compound  symmetry  system  experimental value  functional  remark  result
ordered Hf$_{0.5}$Ti$_{1.5}$N  Amm2, no. 38  substitutional arsenic impurity at the nitrogen site (AsN) (next to 1 Hf and 5 Ti), 1 of 8 replaced  -  DFT (PBEsol)  -  electronic density of states near the Fermi level (within about 0.4 eV) 0.516 states/eV per atom
Be$_5$Zr  R32, no. 155  -  -  DFT (r2SCAN)  -  electronic density of states near the Fermi level (within about 0.4 eV) 0.282 states/eV per atom
AlLaO$_3$  Imma, no. 74  substitutional germanium impurity at the aluminum site (GeAl), 1 of 8 replaced  -  optB86b-vdW  doubtful: it includes the strain energy of another functional's geometry  substitution energy 6.41 eV
rutile-type CaBr2  P42/mnm  -  CaBr2 (Pnnm): volume 32.74 Å³/atom (diffraction)  DFT (r2SCAN)  -  V/N 33.7 Å3/atom
hexagonal Rb$_3$Sb  P6$_3$/mmc, no. 194  substitutional germanium impurity at the antimony site (GeSb), 1 of 6 replaced  -  PET-OMat-S (machine-learned potential)  -  substitution energy 2.05 eV
WMo3S3Te5  Cm  neutral Mo vacancy (site 1 of 3), 24-atom cell  -  r2SCAN+rVV10  -  mean outward relaxation of the nearest neighbours around the defect -0.008 Å; maximum atomic displacement in the host lattice 0.447 Å
ordered Sn$_{0.25}$Si$_{0.25}$Ge$_{0.5}$  Pm, no. 6  -  -  AM05  doubtful: it includes the strain energy of another functional's geometry  ΔH$_f$ 0.07 eV atom⁻¹
ScGe$_2$SbSe$_5$  P3m1, no. 156  ultrathin sheet, thickness 1 layer  -  DFT-LDA  doubtful  conduction band minimum below the vacuum level 4.43 eV
Ru6Ga5Al  Pmmm  neutral Ga vacancy (site 2 of 3), 24-atom cell  -  DFT (PBE)  -  mean outward relaxation of the nearest neighbours around the defect -0.033 Å; maximum atomic displacement in the host lattice 0.070 Å
D019 Co$_3$W  P6$_3$/mmc, no. 194  neutral boron in an interstitial position (B$_\text{i}$), cell size N$_{atoms}$ = 24  -  DFT (r2SCAN)  -  electronic density of states near the Fermi level (within about 0.4 eV) 0.644 states/eV per atom; spin polarisation in the vicinity of the Fermi level 2.51 %; total magnetic moment per cell 9.029 μ_B; largest local magnetic moment (spin contribution) 0.708 μ_B
cubic perovskite RuBaO$_3$  Pm-3m, no. 221  -  RuBaO3 (R-3m): volume 13.78 Å³/atom (diffraction)  MACE-MPA-0 (machine-learned potential)  -  V/N 13.4 Å3/atom
InGaNAs  R3m  (11-20) surface, 3.7 Å film  -  DFT (PBE)  -  conduction band minimum below the vacuum level 3.96 eV
SnCd$_5$  R32, no. 155  neutral cadmium-site vacancy (VCd) (next to 9 Cd and 3 Sn), Sn-rich limit, 24-atom supercell  -  DFT (PBEsol)  -  defect formation energy 0.13 eV
zinc-blende InSb  -  -  band gap 0.17 eV (ZnS type, 298 K)  RPBE  -  theoretical band-gap energy 0.00 eV
monoclinic HfO2  P21/c  (001) surface, 10.6 Å film  HfO2 (phase not stated): electron affinity 2.7 eV  DFT (PBE)  -  conduction band minimum below the vacuum level 2.86 eV
Sr3P4  Fdd2  (010) surface, 8.6 Å film  -  MACE-MPA-0 (machine-learned potential)  -  surface energy 0.60 J m-2
(110)-oriented Ru$_2$TaTi surface  P4/mmm, no. 123  slab thickness = 8.7 Å  -  DFT (r2SCAN)  doubtful  electronic density of states near the Fermi level (within about 0.2 eV) 0.641 states/eV per atom
(110)-oriented Fe$_3$C$_2$ surface  I4/mmm, no. 139  slab thickness = 4.0 Å  -  DFT (PBE)  -  average nearest-neighbor distance 1.892 Å; slab thickness d between the centres of the outermost atoms 2.170 Å; minimum atomic pair distance r$_{min}$ 1.879 Å
(110)-oriented Mo surface  Im-3m, no. 229  slab thickness = 17.9 Å  Mo (bcc, Im-3m): mean surface energy 2.2 J/m²  PET-OMAD-S (machine-learned potential)  -  surface energy 2.99 J m-2
Ti$_6$CN$_5$  P2/m, no. 10  substitutional chromium impurity at the titanium site (CrTi) (site 2 of 4), 1 of 12 replaced  -  DFT (PBEsol)  doubtful: it includes the strain energy of another functional's geometry  substitution energy 2.95 eV
SnSi2C3  Imm2  sheet, 1 layer  -  DFT-LDA  doubtful  cleavage energy E$_{cl}$ 0.17 J m-2
(10-11)-oriented Al$_2$S$_3$ surface  R-3c, no. 167  slab thickness = 7.5 Å  -  HSEsol  -  conduction band minimum below the vacuum level 3.93 eV
SnReS4  P-6m2  -  -  DFT (r2SCAN)  -  electronic density of states near the Fermi level (within about 0.4 eV) 0.309 states/eV per atom
Ge$_4$H  -  ultrathin sheet, chlorine replacing the outermost hydrogen  -  revPBE+D3(BJ)  -  conduction band minimum below the vacuum level 5.83 eV
(0001)-oriented α-Rh$_2$O$_3$ surface  -  slab thickness = 9.4 Å  -  revTPSS  doubtful: it includes the strain energy of another functional's geometry  surface energy 1.54 J m-2
Sc$_2$Te$_3$  -  substitutional arsenic impurity at the tellurium site (AsTe) (6-fold site) in a sheet, 8.33% As doping  -  vdW-DF-cx  doubtful: the moment doesn't fit the electron count, so bands are partly filled on this k-mesh  theoretical energy separation between the highest filled and lowest empty states 0.000 eV
FeCoPdNi  Pmmm  Cu substituting for Co, 12.5% Cu  -  DFT (PBEsol)  -  electronic density of states near the Fermi level (within about 0.4 eV) 0.806 states/eV per atom; spin polarisation in the vicinity of the Fermi level -55.62 %; total magnetic moment per cell 42.35 μ_B; largest local magnetic moment (spin contribution) 2.877 μ_B
ordered Sn$_{0.2}$Ge$_{0.4}$Si$_{0.4}$  Cm, no. 8  -  -  MACE-MPA-0 (machine-learned potential)  -  Voigt–Reuss–Hill shear modulus 31.86 GPa; modulus of elasticity (Hill average) 82.45 GPa; ν$_{VRH}$ 0.294; hardness (Vickers, empirical estimate) 4.811 GPa; polycrystalline longitudinal sound velocity 4.965 km/s; polycrystalline transverse sound velocity 2.683 km/s
MgSiTe3  R3m  -  -  DFT (r2SCAN)  doubtful: it includes the strain energy of another functional's geometry  ΔH$_f$ -0.22 eV atom⁻¹
SnSe$_2$  -  neutral selenium-site vacancy (VSe) in a sheet, Sn-rich limit, 36-atom supercell  -  PBE+D3(BJ)  doubtful: it includes the strain energy of another functional's geometry  defect formation energy 1.05 eV
(110)-oriented ordered Hf$_{0.5}$Ti$_{0.5}$N surface  P4/mmm, no. 123  slab thickness = 4.4 Å  -  DFT (PBE)  -  average nearest-neighbor distance 2.123 Å; slab thickness d between the centres of the outermost atoms 2.352 Å; minimum atomic pair distance r$_{min}$ 2.111 Å
AuAgK$_4$Sb$_2$  C2/m, no. 12  -  -  DFT (PBE)  -  ΔH$_f$ -0.47 eV atom⁻¹